{"formula": "V2Cr3", "sg": "I4/mmm", "xc": "r2SCAN", "a-axis length [Å]": 2.875, "lattice parameter c [Å]": 14.45, "D_calc [g/cm³]": 7.175, "average distance from each atom to its closest neighbor [Å]": 2.466}
{"formula": "calcium tetraborate", "sg": "Cmcm", "case": "(001)-plane biaxial strain: +3.6%, cell clamped out of plane", "xc": "HSE06", "calculated VBM–CBM gap [eV]": 8.26}
{"formula": "MgAl2P2", "sg": "P63/mmc", "xc": "PBEsol", "arithmetic mean of the Voigt and Reuss shear moduli [GPa]": 45.39, "VRH-averaged elastic modulus E [GPa]": 113.3, "elastic constant C11 [GPa]": 147.9, "elastic constant C12 [GPa]": 41.27, "elastic constant C13 [GPa]": 37.43, "elastic constant C33 [GPa]": 146.6}
{"formula": "Pb4BiSbBr2", "sg": "Cmmm", "xc": "PBEsol", "mean density of states in a window of roughly ±0.4 eV centred on EF [states/eV per atom]": 0.334, "energy relative to the ordered P2/m structure [meV atom⁻¹]": 91.37}
{"formula": "Hg2PoTe", "sg": "P4/mmm", "case": "uniaxial [110] strain of +3%", "xc": "LDA", "mean density of states in a window of roughly ±0.2 eV centred on EF [states/eV per atom]": 0.570, "average Fermi velocity [10⁵ m/s]": 7.641, "uniaxial stress (tension positive) [GPa]": 3.041}
{"formula": "YBa2Ag3O6", "sg": "P4/mmm", "xc": "r2SCAN", "cell volume per atom [A^3/atom]": 17.0}
{"formula": "Cu2GaAlSe4", "sg": "Aem2", "case": "+2.4% biaxial strain in the (001) plane", "xc": "HSE06", "calculated VBM–CBM gap [eV]": 0.83, "measured": "unstrained CuAl0.5Ga0.5Se2 (alloy): band gap = 2.21 eV (single crystal, 10 K, from A exciton series, wavelength-modulated reflectivity)"}
{"formula": "NaGaCr2O8", "sg": "C2/m", "case": "(100)-plane biaxial strain: +3.6%, cell clamped out of plane", "xc": "r2SCAN", "remark": "doubtful", "orientationally averaged effective hole mass (harmonic average) [m_0]": 2.116}
{"formula": "Ca2PdAu3Ga2", "sg": "P3m1", "xc": "vdW-DF3-opt2", "calculated VBM–CBM gap [eV]": 0.00}
{"formula": "ordered Ti2Sn0.5Si0.5C", "sg": "P-6m2", "case": "uniaxial [11-20] strain of -1%", "xc": "PBEsol", "cell volume per atom [A^3/atom]": 13.5}
{"formula": "Mg2PbZnTe4", "sg": "Pm", "xc": "HSE06", "D_calc [g/cm³]": 5.040, "average distance from each atom to its closest neighbor [Å]": 2.756, "a-axis length [Å]": 7.622, "length of lattice vector b [Å]": 4.547, "lattice parameter c [Å]": 8.693, "β angle of the conventional unit cell [deg]": 114.6}
{"formula": "C2H8MgN2O4S2", "sg": "P21/c", "case": "at 8 GPa", "xc": "HSE06+BSE", "binding energy Eb of the lowest-energy direct exciton [eV]": 1.563, "n(589 nm) with excitonic effects": 1.925}
{"formula": "Mg3La4Sn", "sg": "R-3m", "case": "in the unit cell of Mg3Y4Sn", "xc": "MS-PBEl", "mean density of states in a window of roughly ±0.2 eV centred on EF [states/eV per atom]": 0.831}
{"formula": "ordered Rb2Te0.5S0.5Se2", "sg": "Cm", "case": "(100) biaxial strain, ε = +2.4%", "xc": "MACE-MPA-0 (machine-learned potential)", "cell volume per atom [A^3/atom]": 38.0}
{"formula": "ordered ZrSe0.75S0.25", "sg": "C2", "xc": "Hartree-Fock", "cell volume per atom [A^3/atom]": 20.7}
{"formula": "Ni3Ag3Sn2", "sg": "P4mm", "case": "(001) biaxial strain, ε = -3.6%", "xc": "LAK", "mean density of states in a window of roughly ±0.2 eV centred on EF [states/eV per atom]": 0.555}
{"formula": "NbTe3", "sg": "P21/m", "xc": "r2SCAN+D3(BJ)", "mean density of states in a window of roughly ±0.4 eV centred on EF [states/eV per atom]": 0.470}
{"formula": "tungsten sulfide tetrachloride", "sg": "P-1", "xc": "rev-vdW-DF2", "remark": "doubtful", "orientationally averaged effective hole mass (harmonic average) [m_0]": 3.040}
{"formula": "V3B2", "sg": "P4/mbm", "case": "(001) biaxial strain, ε = -0.8%", "xc": "r2SCAN", "real part of the complex refractive index at 589 nm": 3.574, "real part of the complex refractive index at 193 nm": 1.980}
{"formula": "lithium orthophosphate", "sg": "I-42m", "xc": "HSE06+BSE", "binding energy Eb of the lowest-energy direct exciton [eV]": 1.573, "lowest dipole-allowed exciton energy [eV]": 7.878, "n(589 nm) with excitonic effects": 1.643, "measured": "Li3PO4 (Pmn21): refractive index = 1.557 (at 589 nm, middle principal value, optical mineralogy)"}
{"formula": "Au2ScInS4", "sg": "P2221", "xc": "MACE-MPA-0 (machine-learned potential)", "heat of formation [eV per atom]": -0.63}
{"formula": "Fe2Ir5Si", "sg": "Pbam", "xc": "r2SCAN", "remark": "not the ground state", "mean density of states in a window of roughly ±0.4 eV centred on EF [states/eV per atom]": 0.585, "spin polarization P close to the Fermi level [%]": 5.33, "arithmetic mean of the Voigt and Reuss shear moduli [GPa]": 104.0, "VRH-averaged elastic modulus E [GPa]": 278.2, "highest spin moment of any atom [Bohr magnetons]": 3.433, "Poisson's ratio (Voigt–Reuss–Hill average)": 0.338}
{"formula": "Na2SrSe2", "sg": "P-3m1", "xc": "HSE06", "calculated VBM–CBM gap [eV]": 3.33}
{"formula": "iron monosulfide", "sg": "P-6m2", "case": "in the unit cell of TiS", "xc": "PBEsol", "elastic constant C12 [GPa]": 32.89, "elastic constant C13 [GPa]": 20.18, "elastic constant C33 [GPa]": 157.1, "elastic constant C44 [GPa]": 25.56, "highest spin moment of any atom [Bohr magnetons]": 2.685, "Poisson's ratio (Voigt–Reuss–Hill average)": 0.236, "measured": "unstrained FeS (hexagonal): ordered moment = 4 μB (for Fe, neutron diffraction)"}
{"formula": "ordered CoMoSi1.5Ge0.5", "sg": "P4mm", "xc": "r2SCAN", "heat of formation [eV per atom]": -0.05}
{"formula": "C7H16F3NO3S", "sg": "P-1", "case": "at 2 GPa", "xc": "mTASK", "calculated VBM–CBM gap [eV]": 9.70}
{"formula": "RuN3O3Br", "sg": "P63mc", "xc": "PBEsol+DMFT", "largest paramagnetic-state d-shell local moment at long times [Bohr magnetons]": 0.000, "largest instantaneous d-shell magnetic moment [Bohr magnetons]": 1.618}
{"formula": "Ba2InSnP", "sg": "P21/m", "xc": "SevenNet-0 (machine-learned potential)", "arithmetic mean of the Voigt and Reuss shear moduli [GPa]": 11.06, "VRH-averaged elastic modulus E [GPa]": 29.13, "Poisson's ratio (Voigt–Reuss–Hill average)": 0.317, "speed of sound (longitudinal, polycrystalline) [km s⁻¹]": 2.827, "isotropic aggregate VS [km s⁻¹]": 1.463, "θD^el [K]": 149.6}
{"formula": "SrAgBi", "sg": "P-6m2", "xc": "PET-MAD-S 1.6 (machine-learned potential)", "arithmetic mean of the Voigt and Reuss shear moduli [GPa]": 22.13, "VRH-averaged elastic modulus E [GPa]": 55.84, "elastic constant C11 [GPa]": 91.40, "elastic constant C12 [GPa]": 37.28, "elastic constant C13 [GPa]": 16.97, "elastic constant C33 [GPa]": 49.85}
{"formula": "nickel tungsten oxide", "sg": "P2/c", "case": "at 6 GPa", "xc": "r2SCAN", "a-axis length [Å]": 4.525, "length of lattice vector b [Å]": 5.608, "lattice parameter c [Å]": 4.878, "D_calc [g/cm³]": 8.225, "average distance from each atom to its closest neighbor [Å]": 1.874, "minimum first-shell distance around Ni [Å]": 2.008, "measured": "NiWO4 (P2/c): a = 4.599, b = 5.661, c = 4.907 Å (powder, on the paper's own axes)"}
{"formula": "Sc2GeN", "sg": "P63/mmc", "xc": "OFR2", "heat of formation [eV per atom]": -1.45}
{"formula": "Sc4As2Se3", "sg": "C2/m", "case": "uniaxial [010] strain of +1.5%", "xc": "r2SCAN", "calculated minimum direct energy gap [eV]": 0.700}